DFT results

crystal	symmetry	case	theory	calculated energy gap [eV]	measured
Ni3CuAl2	P3m1	+1.2% biaxial strain in the (11-20) plane	HISS	0.0	-
Ag₂AsOF₅	No. 44	(001) biaxial strain, ε = +2%	MS-PBEl	1.6	-
tetragonal SrZrO3	I4/mcm	-	GLLB-SC	6.8	-
LiSeAsS	No. 8	-	HSE	1.0	-
TiFe₂Al	No. 123	ε_biax = -2.25% in the (100) plane, all other strains zero	WC	0.0	-
Ca2P2O7	C2/m	-	GGA-PBEsol	5.3	Ca2P2O7 (phase not stated): optical gap = 8.3 eV
ordered PbSnS₁.₅Te₀.₅	No. 25	ε_[100] = -2.4%, uniaxial	mBJ	0.0	-
CaSn₂S₃	No. 164	-	HSE	0.9	-
SrHSeBr	No. 36	using the BaHSeBr cell parameters	GGA-PBEsol	2.8	-
MoGa	No. 141	-	GGA-PBEsol	0.0	-
PbCd3SeTe3	Pmm2	-0.5% biaxial strain in the (001) plane	B3LYP	2.1	-
CrRh5	P4/mmm	+2.4% uniaxial strain along [100]	DFT-LDA	0.0	-
Cu₂CdSnSeTe₃	No. 40	-	DFT-LDA	0.0	-
BaInSn₄	No. 71	-	SCAN+rVV10	0.0	-
LaAsSb	No. 129	-	HSE12s+SOC	0.0	-
AgZn₂InSe₄	No. 6	-	HSE	0.6	-
Li3Tl	Fm-3m	-	GGA-PBEsol	0.0	-
SnMoS₂Te₂	No. 187	-	rev-vdW-DF2	0.0	-
MoSTe	P3m1	on the lattice of TiSTe	rev-vdW-DF2	0.0	-
KCdCO3F	P-6m2	at 3 GPa	GGA-PBEsol	2.1	KCdCO3F (P-6m2) at ambient pressure: optical gap = 5.46 eV (powder, UV-vis diffuse reflectance)
ordered CaAl₁.₅Ga₂.₅	No. 38	ε_biax = +3% in the (010) plane, all other strains zero	r²SCAN	0.0	-
Sr₂IrRhZn₄	No. 38	-	HSE	0.0	-
ordered In₀.₂₅Ga₀.₇₅P	No. 156	ε_biax = -3% in the (101̄0) plane, all other strains zero	HSEsol	1.5	-
CuAu-ordered Ga2PAs	P-4m2	-	rev-vdW-DF2	0.7	Ga2PAs (alloy, F-43m): band gap = 2.0 eV (300 K)
BaNiF₆	No. 166	-	r²SCAN-L	1.7	-
SrTlO₆I	No. 149	-3% strain along the [11̄00] axis, no transverse cell relaxation	HSE	3.6	-
Nb4Mo2Si3Ge	Immm	-	HSE	0.0	-
As₂Se₅	No. 12	using the As₂Te₅ cell parameters	HSE06+D3(BJ)	0.0	-
Mo₂TiPtSe₈	No. 10	pressure: 2 GPa	HSE	0.0	-
Ti₂FeIr₂PdZnGa	No. 24	ε_[100] = -2.4%, uniaxial	HSE	0.0	-
cubic BiO₂	-	-	HSE	0.0	BiO2 (monoclinic, C2/c): optical gap = 2.0 eV (powder, UV-Vis diffuse reflectance)
Co₂Pt₂Ni₃	No. 8	-	DFT-LDA	0.0	-